Heusler SnNbNi2 / PBEsol / V/N 14.3 A^3/atom [lab value: volume 14.74 Å³/atom (diffraction)]
Ga2Y (space group P6/mmm) / PBE / V/N 21.1 A^3/atom [lab value: volume 21.10 Å³/atom (diffraction)]
A15 GaCr3 (space group Pm-3n) / r2SCAN+D3 / V/N 14.0 A^3/atom [lab value: volume 12.58 Å³/atom (diffraction)]
alpha-WB (space group I41/amd) / r2SCAN+D3 / V/N 10.2 A^3/atom [lab value: volume 10.27 Å³/atom (diffraction)]